Formula & Space group & Case & measured & Theory & Remark & Result \\
\hline
AgCo$_2$Sb$_4$ & R$\bar{3}$m, #166 & - & - & DFT-HSE06 & - & elastic stiffness coefficient c$_{33}$ 116.2 GPa; elastic stiffness coefficient c$_{44}$ 34.39 GPa; polycrystalline Poisson's ratio ν (Hill average) 0.363; longitudinal sound velocity v$_l$ (polycrystalline) 3.973 km s⁻¹; v$_t$ (polycrystal) 1.843 km s⁻¹; Θ$_D$ (elastic) 228.2 K \\
Ga$_2$ZnAsPO$_7$ & R3, #146 & - & - & DFT-HSE06 & - & calculated band-gap energy 4.02 eV \\
CIN & R3m & at 4 GPa & - & r2SCAN+D3(BJ) & doubtful & effective mass of electrons 0.79 m_0 \\
Ta$_2$Mg$_2$O$_7$ & C2/m, #12 & - & - & PET-MAD-S 1.6 (machine-learned potential) & - & average volume per atom 13.6 A^3/atom \\
MnB$_2$GeO$_6$ & R$\bar{3}$, #148 & ferromagnetic (10$\bar{1}$1) sheets with alternating magnetization & - & DFT-HSE06 & - & average volume per atom 9.2 A^3/atom \\
RuLaBa$_2$O$_6$ & R$\bar{3}$, #148 & -0.8% uniaxial strain parallel to [1$\bar{1}$00] & unstrained RuLaBa2O6 (P-1): volume = 15.59 Å³/atom (diffraction) & DFT-HSE06 & - & average volume per atom 15.5 A^3/atom \\
AlOsNbMg & F$\bar{4}$3m, #216 & - & - & DFT (LDA) & - & G$_{VRH}$ 83.24 GPa; Young's modulus (Voigt–Reuss–Hill average) 217.9 GPa; elastic stiffness coefficient c$_{11}$ 247.6 GPa; elastic stiffness coefficient c$_{12}$ 161.1 GPa; elastic stiffness coefficient c$_{44}$ 128.7 GPa \\
Ag$_2$KPCl$_6$ & R3, #146 & - & - & DFT-HSE06 & - & lattice parameter a 7.332 Å; c-axis length 20.46 Å; crystallographic density D$_x$ 2.607 g/cm³; average nearest-neighbor distance ⟨d$_{NN}$⟩ 2.414 Å; shortest Ag–neighbor distance in the first coordination shell 2.499 Å; maximum first-shell bond length around silver 3.296 Å \\
IrTiGe & Pnma, #62 & - & - & DFT-r2SCAN & - & incompressibility 205 GPa \\
NiTa$_7$ & Im$\bar{3}$m, #229 & - & - & DFT-PBEsol & - & calculated band-gap energy 0.00 eV \\
ZnCdMg$_4$S$_6$ & P2/m, #10 & at 4 GPa & - & DFT-HSE06 & - & effective mass of electrons 0.31 m_0 \\
valentinite (Sb$_2$O$_3$) & - & -0.75% uniaxial strain parallel to [001] & - & DFT-PBEsol & - & maximum first-shell bond length around antimony 2.066 Å; mean lateral strain ε$_{lat}$ 0.133 % \\
CsBrF$_2$ & R$\bar{3}$m, #166 & - & - & DFT-HSE06 & - & calculated band-gap energy 4.92 eV \\
spinel TiS$_2$ & - & -1.6% uniaxial strain parallel to [001] & unstrained TiS2 (CdI2 type, P-3m1): band gap = 0.3 eV (single crystal) & WC & - & calculated band-gap energy 0.00 eV \\
Sn$_2$Si$_5$C & P3m1, #156 & - & - & DFT-r2SCAN & - & average volume per atom 20.9 A^3/atom \\
Zn$_3$Hg$_3$S$_4$Se$_2$ & P3m1, #156 & +0.75% uniaxial strain parallel to [11$\bar{2}$0] & - & DFT-PBEsol & - & average volume per atom 23.3 A^3/atom \\
BaSiF$_6$ & Fm$\bar{3}$m, #225 & - & - & PET-MAD-S 1.6 (machine-learned potential) & - & G$_{VRH}$ 11.68 GPa; Young's modulus (Voigt–Reuss–Hill average) 32.63 GPa; elastic stiffness coefficient c$_{11}$ 118.4 GPa; elastic stiffness coefficient c$_{12}$ 20.01 GPa; elastic stiffness coefficient c$_{44}$ 1.65 GPa; polycrystalline Poisson's ratio ν (Hill average) 0.397 \\
Ag$_3$Au$_2$Ca$_2$ & C2/m, #12 & - & - & PET-MAD-S 1.6 (machine-learned potential) & - & incompressibility 63 GPa \\
barium calcium scandium oxide (BaCaSc4O8) & F-43m & - & - & rigid-ion Morse (force field) & - & longitudinal sound velocity v$_l$ (polycrystalline) 6.462 km s⁻¹; v$_t$ (polycrystal) 2.636 km s⁻¹; Θ$_D$ (elastic) 365.3 K \\
Bi$_2$FeZr$_6$ & P$\bar{6}$2m, #189 & - & - & DFT-HSE06 & - & average volume per atom 21.8 A^3/atom \\
UAg2Si2 & I4/mmm & - & - & LDA (VWN) & - & electronic DOS in a window of about ±0.2 eV centered on the Fermi energy 1.631 states/eV per atom; spin polarization near the Fermi level 72.44 %; largest local magnetic moment (spin contribution) 2.065 μB \\
InSeF & C2/m, #12 & - & - & rev-vdW-DF2 & - & G$_{VRH}$ 11.06 GPa; Young's modulus (Voigt–Reuss–Hill average) 29.26 GPa; polycrystalline Poisson's ratio ν (Hill average) 0.322; directionally averaged hole effective mass (harmonic mean) 0.711 m_0 \\
Sn$_3$Ag$_4$Se$_8$ & R$\bar{3}$m, #166 & - & - & DFT-HSE06 & - & calculated band-gap energy 0.00 eV \\
CaPb2Te3 & P-3m1 & on the lattice of SrPb2Te3 & - & DFT-r2SCAN & - & G$_{VRH}$ 22.36 GPa; Young's modulus (Voigt–Reuss–Hill average) 54.86 GPa; elastic stiffness coefficient c$_{11}$ 60.90 GPa; elastic stiffness coefficient c$_{12}$ 15.81 GPa; elastic stiffness coefficient c$_{13}$ 23.10 GPa \\
CuFeHf$_4$P$_2$ & Pm, #6 & +1% uniaxial strain parallel to [001] & - & DFT-r2SCAN & - & lattice parameter a 5.164 Å; cell length b 3.554 Å; c-axis length 7.514 Å; crystallographic density D$_x$ 11.41 g/cm³; average nearest-neighbor distance ⟨d$_{NN}$⟩ 2.469 Å; shortest Hf–neighbor distance in the first coordination shell 2.572 Å \\
orthorhombic tridymite (SiO$_2$) & C222$_1$, #20 & - & SiO2 (phase not stated): band gap = 9.0 eV (indirect) & DFT-HSE06 & - & calculated band-gap energy 7.41 eV \\
Kr & Fm$\bar{3}$m, #225 & - & Kr (solid, Fm-3m): band gap = 11.7 eV & HSE03 & - & calculated band-gap energy 8.37 eV \\
BiOF & R$\bar{3}$m, #166 & sheared by +1.5% between the [1$\bar{1}$00] and [0001] axes & - & r2SCAN+D4 & doubtful & directionally averaged hole effective mass (harmonic mean) 1.672 m_0 \\
La$_8$As$_4$Sb$_3$P & I4/mmm, #139 & - & - & SOGGA & - & average volume per atom 29.8 A^3/atom \\
SrP$_6$ & Fddd, #70 & at 4 GPa & - & DFT-r2SCAN & - & average volume per atom 19.2 A^3/atom \\
Co$_4$WNb$_5$ & P4/mmm, #123 & - & - & DFT-HSE06 & - & average volume per atom 14.4 A^3/atom \\
Co$_4$MgCa & F$\bar{4}$3m, #216 & +1.5% uniaxial strain parallel to [001] & - & DFT-PBEsol & - & energy relative to the unstrained structure 0.918 meV atom⁻¹; axial stress under uniaxial loading (tensile positive) 1.462 GPa \\